DFT results

[r2SCAN+rVV10] 2H-MoSe2: compression modulus = 50 GPa [lab value: bulk modulus = 45.7 GPa (2H, high-pressure X-ray diffraction)]
[r2SCAN+rVV10] Sc7Pt2Te2 [Imm2]: compression modulus = 86 GPa